Within MACE-MPA-0 (machine-learned potential), Sr₂PbTiO₆ (P4/mmm, No. 123) is found to have an isotropic shear modulus μ (Hill approximation) of 73.83 GPa, a polycrystalline Young's modulus (Hill) of 186.4 GPa, an elastic modulus C11 of 250.9 GPa, an elastic modulus C12 of 70.74 GPa, an elastic modulus C13 of 70.17 GPa and an elastic modulus C33 of 254.8 GPa.

Within PET-OMAD-S (machine-learned potential), ordered ZrGa₁.₅Al₁.₅ (I-4m2, No. 119) (-1.6% biaxial strain parallel to (001)) is found to have an atomic volume of 16.4 Å³/atom.

In₂S₃ (R-3m, No. 166) (+0.75% biaxial strain parallel to (0001)) was studied in LDA, where its theoretical direct band gap equals 0.780 eV. As measured, unstrained In2S3 (β, I41/amd) has a smallest direct gap of 2.03 eV (300 K, optical).

Within PBE, V₂S₅ (Cmmm, No. 65) is found to have a net magnetic moment μ of 0.12 Bohr magnetons per atom.

LaHO₂ (P2₁/m, No. 11) ((001) in-plane biaxial strain of -4.5%, no out-of-plane cell relaxation) was studied in PBEsol, where its average electron effective mass equals 0.70 mₑ.

ordered Sn₀.₁₂₅Si₀.₃₇₅Ge₀.₅ (Cm, No. 8) was studied in PBE+rVV10L (remark: doubtful: it includes the strain energy of another functional's geometry), where its ΔEf equals 0.08 eV atom⁻¹.

ordered Al₀.₅In₀.₅CuO₂ (P-3m1, No. 164) ((0001) in-plane biaxial strain of -2.4%, no out-of-plane cell relaxation) was studied in PBE+D3(BJ) (remark: without LO-TO splitting), where its highest Γ-point phonon frequency equals 773 cm-1.

LiTi2N3 (Cmcm) was studied in SCAN (remark: doubtful: it includes the strain energy of another functional's geometry), where its ΔEf equals -1.57 eV atom⁻¹.

A 2D sheet of MoO₃ (-1% in-plane biaxial strain) was studied in r²SCAN, where its electron affinity (EA) equals 6.80 eV.

Within PBEsol, Fe₃SO₆ (R3, No. 146) (at 5 GPa) is found to have a net magnetic moment μ of 0.40 Bohr magnetons per atom.

PbSi₄C₅ (I-4, No. 82) was studied in MS2, where its average electron effective mass equals 0.33 mₑ.

Within PET-OMat-S+D3(BJ) (machine-learned potential), ordered BaZr₀.₅Ti₀.₅O₃ (P4/mmm, No. 123) (+1% biaxial strain parallel to (100)) is found to have a strain energy per atom of 2.811 meV per atom and an avg. in-plane stress (+ = tension) of 3.181 GPa.

Within r²SCAN+D3(BJ)-ATM, H₂CdO₂ (P-3m1, No. 164) (-1% uniaxial strain parallel to [0001]) is found to have a static dielectric constant κ of 7.6.

Within PBE, Mn₄Hf₂Si₅ (Ibam, No. 72) is found to have an a of 7.507 Å, a length of lattice vector b of 15.75 Å and a lattice parameter c of 5.020 Å.

HfZrTiN3 (Imm2) (+0.8% uniaxial strain along [100]) was studied in r²SCAN, where its maximum first-shell bond length around zirconium equals 2.301 Å and its strain averaged over the two transverse directions equals -0.198 %.

PtSi (Fm-3m, No. 225) was studied in PBE, where its ΔEf equals -0.33 eV atom⁻¹. As measured, PtSi (Pnma) has a formation enthalpy of -120 kJ/mol (298.15 K).